Calculated properties

At the GGA-PBEsol level, BaCaCu8P4 [C2/m] ((100) plane strained biaxially by -0.75%) shows a cell volume per atom of 15.6 A^3/atom.

According to rev-vdW-DF2, Hf3SSeTe4 [P3m1] ((0001) plane strained biaxially by +1.6%) has a cell volume per atom of 28.3 A^3/atom.

At the EAM (force field) level, ZrAu4 [I4/m] ((001) plane strained biaxially by -1%) shows a cell volume per atom of 18.8 A^3/atom.

At the GGA-PBEsol level, V3Co [Pm-3n] shows a cell volume per atom of 12.1 A^3/atom.

According to HSE, Na2LaSbTe3S [Pm] has a cell volume per atom of 31.4 A^3/atom.

At the r²SCAN level, beta-Cu2As2O7 (+1.6% strain applied along the [001] axis) shows a cell volume per atom of 12.4 A^3/atom. Experimentally, unstrained Cu2As2O7 (C2/c) has a volume of 12.40 Å³/atom (293 K, diffraction).

At the GGA-PBEsol level, Cd2CuHgTe4 [Pmm2] shows a cell volume per atom of 31.3 A^3/atom.

At the GGA-PBEsol level, Ge2ZrSnO6 [P4/mmm] shows a cell volume per atom of 13.3 A^3/atom.

According to r²SCAN, YNiPb2 [Cmcm] has a cell volume per atom of 24.1 A^3/atom.

According to PET-OMat-S (machine-learned potential), Nb5CrMn4 [P4/mmm] has a cell volume per atom of 14.6 A^3/atom.

According to r²SCAN, In5Ga2PSb6 [R3m] ((0001) plane strained biaxially by +1%) has a cell volume per atom of 32.5 A^3/atom.

At the PET-OMat-S (machine-learned potential) level, Ge2Bi2Te5 [P1] (ordered, space group P1, 56% unlike pairs) shows a cell volume per atom of 34.2 A^3/atom.

According to PET-OMat-S (machine-learned potential), MoCrIr6 [P4/mmm] (-1.5% strain applied along the [100] axis) has a cell volume per atom of 14.2 A^3/atom.

At the SevenNet-0 (machine-learned potential) level, Mn15Co [Cmmm] (remark: doubtful) shows a cell volume per atom of 10.8 A^3/atom.

At the GGA-PBEsol level, MoCrW [P-4m2] shows a cell volume per atom of 14.6 A^3/atom.

At the MACE-MPA-0 (machine-learned potential) level, Mo4SiGe [Pmc2_1] shows a cell volume per atom of 14.8 A^3/atom.

According to GGA-PBEsol, simple hexagonal Si (relaxed from Cmcm) has a cell volume per atom of 14.8 A^3/atom. Measurements on Si (Fd-3m) find a volume of 20.02 Å³/atom (300 K, diffraction).

According to GGA-PBEsol, β-Li3TaO4 (at a pressure of 5 GPa) has a cell volume per atom of 8.9 A^3/atom. Experimentally, Li3TaO4 (C2/c) at ambient pressure has a volume of 9.39 Å³/atom (diffraction).

According to HSE, Ca2PtCuAl4 [Amm2] has a cell volume per atom of 19.6 A^3/atom.

According to r²SCAN, CdHg2Zn3Se6 [Pmm2] has a cell volume per atom of 25.9 A^3/atom.

At the MS2 level, Cd6S2SeTe3 [Cm] ((001) plane strained biaxially by +1%) shows a cell volume per atom of 30.4 A^3/atom.

According to r²SCAN, SrHOF [P6_3mc] has a cell volume per atom of 13.3 A^3/atom.

According to PET-OMat-S (machine-learned potential), Ge6SnSi3C6 [Pm] has a cell volume per atom of 14.4 A^3/atom.

At the GAM level, CeCo3B2 [P6/mmm] (+3% biaxial strain in the (0001) plane) shows a cell volume per atom of 11.1 A^3/atom. Experimentally, unstrained CeCo3B2 (P6/mmm) has a volume of 11.23 Å³/atom (diffraction).

According to DFT-LDA, Sr4Cd3Ga [Pmm2] has a cell volume per atom of 30.6 A^3/atom.

At the BEEF-vdW level, Ag4TeSe5 [I4/m] shows a cell volume per atom of 23.2 A^3/atom.

According to r²SCAN, Al2Sn2O7 [C2/c] has a cell volume per atom of 12.9 A^3/atom.

According to r²SCAN, Gd2Mn2O7 [C2/m] (-2.4% strain applied along the [100] axis) has a cell volume per atom of 14.7 A^3/atom.

According to SevenNet-l3i5 (machine-learned potential), MoWO6 [P4mm] (-0.8% uniaxial strain along [110]) has a cell volume per atom of 14.5 A^3/atom.

According to GGA-PBEsol, NiZn2O4 [Imma] ((010) plane strained biaxially by -0.75%) has a cell volume per atom of 10.0 A^3/atom.

At the SevenNet-l3i5 (machine-learned potential) level, Yb3Ag2HgGe3 [Cm] shows a cell volume per atom of 22.0 A^3/atom.

According to SCAN+rVV10, CoIr3 [Pm-3m] has a cell volume per atom of 12.7 A^3/atom.